Calculated properties

Formula	Space group	System	Functional	Result	experimental value
FeGe3	#64	-	r2SCAN	shear modulus 66 GPa; Young's modulus 154 GPa	-
LaNiAs2	#119	-	r2SCAN+rVV10	volume 20.3 Å³/atom	-
Fe5Ni2	#139	-	r2SCAN	formation energy -0.03 eV/atom	-
Y11Rh4In9	#65	-	HSE06	calculated band gap 0.00 eV	-
cubic K3Sb	-	-	HSE06	calculated least direct gap 1.47 eV	band gap 1.4 eV (cubic, p-type)
CrFeAs	#189	-	r2SCAN+DMFT at 600 K with a fixed double counting	magnetic ions' share of the states at the poorer edge of the gap by DMFT, taken as 0 if there is no gap or a wide band sets it 0.00 %; mean lasting moment of the Fe atoms by DMFT 1.09 μB	-
defect chalcopyrite CdGa2S4	-	-	r2SCAN	formation energy -0.85 eV/atom	-
Sc2SnSb	#63	-	r2SCAN	formation energy -0.89 eV/atom	-
UCo5	#166	-	r2SCAN	volume 13.1 Å³/atom	volume 13.32 Å³/atom (diffraction)
Nb4V2Si5	#72	-	PBEsol+DMFT at 600 K with a fixed double counting, paramagnetic	paramagnet's gap by DMFT 0.0 eV; mass enhancement by DMFT 1.16; electronic heat capacity coefficient γ by DMFT, per formula unit 19.1 mJ/(mol K²); largest instantaneous local moment along one axis by DMFT 1.84 μB; paramagnet's largest lasting local moment along one axis by DMFT 0.20 μB	-
Ti5As3(10-12) slab	#193	-	r2SCAN	surface energy 1.33 J/m2	-
Mg2RhCu3(10-14) slab	#166	-	r2SCAN	surface energy 1.48 J/m2	-
BaInO3(211) slab	#221	-	r2SCAN	surface energy 0.84 J/m2	-
Fe5Co6Al	#71	-	PBEsol+DMFT at 600 K with a fixed double counting	magnetic ions' share of the states at the poorer edge of the gap by DMFT, taken as 0 if there is no gap or a wide band sets it 0.00 %; mean lasting moment of the Fe atoms by DMFT 2.45 μB	-
AgFe2GaTe4	I-42m	(102) surface	r2SCAN+rVV10	ionization energy 4.98 eV	-
Ga2SiSe	#122	-	TASK	calculated excess of the least direct gap over the band gap in TASK 0.34 eV	-
FeUO4(010) slab	#60	-	r2SCAN	surface energy 1.14 J/m2	-
Ru7IrO16	Immm	-	r2SCAN	net magnetic moment 0.03 μB/atom	-
Mn6Si2B	#189	-	PBEsol	calculated band gap 0.00 eV	-
FeAlTiO5	#36	-	r2SCAN	bulk modulus 200 GPa	-
YCu2Ge2	#139	-	r2SCAN	net magnetic moment 0.00 μB/atom	-
vaesite (NiS2)	-	-	r2SCAN	net magnetic moment 0.00 μB/atom	-
Mn2Ge	#194	-	r2SCAN	bulk modulus 87 GPa	-
BaW2O6	C2/m	-	HSE06	volume 15.1 Å³/atom	-